Compound	Space group	Theory	Volume per atom [A^3/atom]	expt.
NiMn	P4/mmm	AM05	11	volume 11.89 Å³/atom (diffraction)